Cs2Cu2P6O18·8H2O (P-1): calculated and measured properties

Volume: lab: 11.66 Å³/atom (diffraction) | calculated: r²SCAN+U 11.46 Å³/atom; r²SCAN 11.47 Å³/atom